Simulation summary

With r²SCAN, we obtain for ordered Al0.5Ga0.5Ge2Sb in #82 a volume per atom of 26.2 Å³ per atom.
With r²SCAN, we obtain for IrPtB4 in Pmm2 a volume per atom of 9.8 Å³ per atom.
Calculations on Ca2ScAg4Ge3 in #115 with PET-MAD-S 1.6 (machine-learned potential) yield a volume per atom of 21.2 Å³ per atom.
Calculations on Ti2TaMo2 in R-3m with GGA-PBEsol yield a volume per atom of 16.0 Å³ per atom.
Calculations on Sr2ZnO3 in #71 with GGA-PBEsol yield a volume per atom of 14.7 Å³ per atom.
With SevenNet-l3i5 (machine-learned potential), we obtain for NaAcPb2Se4 in I-4m2 a volume per atom of 30.1 Å³ per atom.
Calculations on Rh7Co2 in P-31m with r²SCAN (remark: not the ground state) yield a volume per atom of 13.3 Å³ per atom.
With r²SCAN, we obtain for HfZrIr3W in #160 a volume per atom of 17.0 Å³ per atom.
Calculations on TiNb2B2 in P4/mbm with MACE-MPA-0 (machine-learned potential) yield a volume per atom of 12.3 Å³ per atom.
With r²SCAN, we obtain for Al5InSb6 in P31m a volume per atom of 30.4 Å³ per atom.
Calculations on ZnTiN2 in Pna21 with HSE yield a volume per atom of 12.0 Å³ per atom.
When HgS (F-43m) is measured, the volume is 25.05 Å³/atom (diffraction). With HSE, we obtain for HgS in #59 a volume per atom of 28.6 Å³ per atom.
Calculations on TiRh2Fe in C2/m with PET-OMat-S (machine-learned potential) yield a volume per atom of 13.8 Å³ per atom.
Calculations on RhGa4 in P-421c with r²SCAN yield a volume per atom of 16.1 Å³ per atom.
With SevenNet-0 (machine-learned potential), we obtain for MgTi4InN2 in P-6m2 a volume per atom of 14.7 Å³ per atom.
With GGA-PBEsol, we obtain for In3Ga3P2Sb4 in #21 a volume per atom of 28.3 Å³ per atom.